| compound | symmetry | system | functional | remark | result | lab value |
|---|---|---|---|---|---|---|
| SiGe3 | No. 156 | ε_biax = -0.75% in the (0001) plane | DFT (r2SCAN) | - | volume per atom 22 A^3/atom | - |
| KBiSn2O6 | No. 38 | - | DFT (LDA) | - | calculated bandgap 0.8 eV | - |
| MnFe2Co | P-6m2 | - | DFT-PBE | doubtful | heat of formation 0.1 eV/atom | - |
| AlIn3PAs3 | Pm | at 1.5 GPa | AM05 | - | calculated bandgap 0.3 eV | - |
| ScAl3O6 | No. 146 | - | DFT-PBEsol | - | CBM effective mass 0.75 m0 | - |
| HfPtSi | No. 216 | in the unit cell of TiPtSi | MACE-MPA-0 (machine-learned potential) | - | lowest q = 0 optical phonon frequency ν_opt (minus sign if imaginary) 213.4 1/cm | - |
| VSiC2 | No. 156 | - | DFT (LDA) | - | density of electronic states g(E) within roughly 0.2 eV on either side of the Fermi level 0.243 states/eV per atom | - |
| Ba2TiTaO6 | No. 123 | - | DFT-PBEsol | - | volume per atom 13 A^3/atom | - |
| MgZnO2 | No. 166 | ε_biax = -1% in the (0001) plane | DFT-PBE | - | static dielectric constant ε0 17 | - |
| LaNbN2Br2 | No. 25 | - | PBE+D3(BJ) | - | calculated minimum direct energy gap 0.876 eV | - |
| CuSrH3 | No. 221 | - | DFT-PBEsol | - | Poisson's ratio from the Hill-averaged bulk and shear moduli 0.244; longitudinal acoustic velocity (polycrystalline average) 5.249 km/s; S-wave velocity of the polycrystalline material 3.056 km/s; θD^el 465.1 K | - |
| NiClI | No. 160 | under 2 GPa pressure | PBE+D3(BJ) | without LO-TO splitting | highest phonon wavenumber at q = 0 (without LO–TO splitting) 231 1/cm | - |
| Ta2CrN3 | No. 189 | under 9 GPa pressure | LAK | - | density of electronic states g(E) within roughly 0.2 eV on either side of the Fermi level 0.222 states/eV per atom; near-EF spin polarization 54.99 %; maximum local spin moment 2.137 μB | - |
| Cu2ZrSiO6 | No. 146 | - | MACE-MPA-0 (machine-learned potential) | - | lowest q = 0 optical phonon frequency ν_opt (minus sign if imaginary) 85.54 1/cm | - |
| IrPt4Al7 | No. 10 | - | DFT-PBE | - | density of electronic states g(E) within roughly 0.4 eV on either side of the Fermi level 0.320 states/eV per atom | - |
| BaCaTi2O6 | Cmcm | - | revPBE | - | CBM effective mass 0.61 m0 | - |
| orthorhombic MgSiN2 | Pna21 | +1% uniaxial strain along [100] | PET-OMat-S (machine-learned potential) | - | volume per atom 11 A^3/atom | - |
| KCrSe2 | No. 166 | ε_biax = +1.5% in the (0001) plane | DFT-PBEsol | - | maximum local spin moment 2.883 μB | - |
| SnGe2Si3N8 | No. 12 | +1.2% [100] uniaxial strain | GLLB-SC | - | calculated minimum direct energy gap 2.711 eV | - |
| B1 lithium chloride | - | (110) plane strained biaxially by +4.5%, remaining dimensions unchanged | DFT-PBEsol | doubtful | hole effective mass (harmonic mean over directions) 1.140 m0 | - |
| anticotunnite sodium sulfide | - | - | DFT-PBEsol | doubtful: it includes the strain energy of another functional's geometry | heat of formation -1.0 eV/atom | Na2S (cubic, Fm-3m): formation enthalpy = -372 kJ/mol, or -1.29 eV/atom (298 K) |
| Hf2SiN4 | No. 227 | (111) plane strained biaxially by +3%, remaining dimensions unchanged | DFT (r2SCAN) | - | average distance from each atom to its closest neighbor 1.968 Å; shortest Hf–neighbor distance in the first coordination shell 2.215 Å; maximum distance from Hf to its first-shell neighbors 2.218 Å | - |
| B1 indium nitride | - | - | BLYP | - | volume per atom 14 A^3/atom | InN (P63mc): volume = 15.39 Å³/atom (diffraction) |
| In5PAsSb3 | R3m | - | PET-MAD-S 1.6 (machine-learned potential) | - | heat of formation -0.3 eV/atom | - |
| zinc selenide (ZnSe) | - | in the unit cell of MnSe | DFT-PBEsol | without LO-TO splitting | highest phonon wavenumber at q = 0 (without LO–TO splitting) 177 1/cm | unstrained ZnSe (zinc blende, F-43m): highest zone-centre phonon = 205 cm⁻¹ (powder, 300 K, Raman scattering) |
| Ge4S2SeTe | No. 6 | - | rev-vdW-DF2 | - | b-axis lattice constant 3.850 Å; c-axis length 11.00 Å; crystal density 4.917 g/cm3; average distance from each atom to its closest neighbor 2.495 Å; lattice angle β of the conventional cell 90.26 °; shortest Te–neighbor distance in the first coordination shell 2.726 Å | - |
| In5AsSb4 | No. 44 | - | SevenNet-0+D3(BJ) (machine-learned potential) | - | compression modulus 43 GPa | - |
| BaPbHf2O6 | No. 123 | ε_biax = -2.4% in the (001) plane | DFT-PBEsol | - | CBM effective mass 0.61 m0 | - |
| CdZnSSe | P3m1 | -2.4% uniaxial strain along [0001], other dimensions held | DFT (r2SCAN) | without LO-TO splitting | highest phonon wavenumber at q = 0 (without LO–TO splitting) 294 1/cm | - |
| CdSeMoO6 | - | sheet, -1.5% biaxial strain in its plane | DFT (r2SCAN) | - | CBM depth below vacuum 5.1 eV | - |
| AlSc2InN4 | No. 123 | - | DFT-PBEsol | - | compression modulus 209 GPa | - |
| 2H-AuAlO2 | No. 194 | - | DFT (r2SCAN) | doubtful: it includes the strain energy of another functional's geometry | heat of formation -2.1 eV/atom | - |